Calculated properties

Q: What does r²SCAN give for tetragonal Cd₄HgSeTe₄ in I4̄, No. 82 (uniaxial strain ε = +2.4% along [110]) (remark: without LO-TO splitting)?
A: The highest Γ-point phonon frequency is 169 cm-1.

Task: estimate the PBEsol result for orthorhombic AlCuGaZr in Pmmm, No. 47 (remark: without LO-TO splitting).
Answer: highest Γ-point phonon frequency 338 cm-1

Task: estimate the r²SCAN result for In2AlSb3 in Cm (remark: without LO-TO splitting).
Answer: highest Γ-point phonon frequency 230 cm-1

Task: estimate the PET-MAD-S 1.6 (machine-learned potential) result for B2 AlCo in Pm3̄m, No. 221 (remark: without LO-TO splitting).
Answer: highest Γ-point phonon frequency 354 cm-1

Task: estimate the EAM (force field) result for tetragonal Pd₃W in I4/mmm, No. 139 (+2% strain along the [110] axis, no transverse cell relaxation) (remark: without LO-TO splitting).
Answer: highest Γ-point phonon frequency 186 cm-1

Task: estimate the PBEsol result for tetragonal AgAl₃As₂Te₂ in P4̄m2, No. 115 (under biaxial strain of +1.6% in the (100) plane) (remark: without LO-TO splitting).
Answer: highest Γ-point phonon frequency 363 cm-1

Q: What does rVV10 give for trigonal HNPb₂ in P3̄m1, No. 164 (remark: without LO-TO splitting)?
A: The highest Γ-point phonon frequency is 507 cm-1.

Task: estimate the r²SCAN result for WC-type TeZr (under biaxial strain of +1.6% in the (101̄0) plane) (remark: without LO-TO splitting).
Answer: highest Γ-point phonon frequency 197 cm-1

Task: estimate the rVV10 result for trigonal ordered PtSe₁.₅Te₀.₅ in P3m1, No. 156 (external pressure of 0.5 GPa) (remark: without LO-TO splitting).
Answer: highest Γ-point phonon frequency 201 cm-1

Experiment gives PbI2 (P-3m1) a highest zone-centre phonon of 93.97 cm⁻¹ (film, Raman spectroscopy).
Q: What does PBEsol give for PbI2 in Pnma (remark: without LO-TO splitting)?
A: The highest Γ-point phonon frequency is 115 cm-1.

Q: What does MACE-MPA-0 (machine-learned potential) give for Ti2TaB6 in P6/mmm (remark: without LO-TO splitting)?
A: The highest Γ-point phonon frequency is 900 cm-1.

Task: estimate the PBEsol result for MgZn4Te5 in R-3m (remark: without LO-TO splitting).
Answer: highest Γ-point phonon frequency 219 cm-1

Q: What does r²SCAN give for rhombohedral AlB₄PSb₄ in R3m, No. 160 (remark: without LO-TO splitting)?
A: The highest Γ-point phonon frequency is 717 cm-1.

Q: What does PBEsol give for tetragonal AgAlCu₂O₄ in I4̄2m, No. 121 (remark: without LO-TO splitting)?
A: The highest Γ-point phonon frequency is 670 cm-1.

Q: What does r²SCAN give for Hg2SnGeAs4 in I-4 (remark: without LO-TO splitting)?
A: The highest Γ-point phonon frequency is 249 cm-1.

Q: What does r²SCAN give for tetragonal ordered Sc₀.₅Al₀.₅N in P4̄m2, No. 115 (external pressure of 8 GPa) (remark: without LO-TO splitting)?
A: The highest Γ-point phonon frequency is 702 cm-1.

Task: estimate the r2SCAN+rVV10 result for PbBr2 in P3m1 (remark: without LO-TO splitting).
Answer: highest Γ-point phonon frequency 147 cm-1

Q: What does PET-OMat-S+D3(BJ) (machine-learned potential) give for monoclinic GaI₂InSe₂ in Cm, No. 8 (+1.5% (010) biaxial strain, out-of-plane dimension fixed) (remark: without LO-TO splitting)?
A: The highest Γ-point phonon frequency is 251 cm-1.

Task: estimate the r2SCAN+D3(BJ) result for TaSnSSe3 in P3m1 (+1.5% shear strain between [11-20] and [1-100]) (remark: without LO-TO splitting).
Answer: highest Γ-point phonon frequency 328 cm-1

Task: estimate the PBEsol+D3(BJ) result for tetragonal GeMgP₂ in I4̄2d, No. 122 (external pressure of 1.5 GPa) (remark: without LO-TO splitting).
Answer: highest Γ-point phonon frequency 407 cm-1

Task: estimate the PET-OMAD-S (machine-learned potential) result for TiMo2Al9 in Fmmm (remark: without LO-TO splitting).
Answer: highest Γ-point phonon frequency 393 cm-1

Task: estimate the PBEsol result for tetragonal As₂La₂O₂PdZn in P4̄m2, No. 115 (uniaxial strain ε = +1.6% along [100]) (remark: without LO-TO splitting).
Answer: highest Γ-point phonon frequency 410 cm-1

Task: estimate the SevenNet-l3i5 (machine-learned potential) result for trigonal Mn₆N in P3̄1m, No. 162 (under biaxial strain of -1.6% in the (0001) plane) (remark: without LO-TO splitting).
Answer: highest Γ-point phonon frequency 770 cm-1

Task: estimate the r2SCAN+rVV10 result for monoclinic BrClGe in C2/m, No. 12 (external pressure of 1 GPa) (remark: without LO-TO splitting).
Answer: highest Γ-point phonon frequency 273 cm-1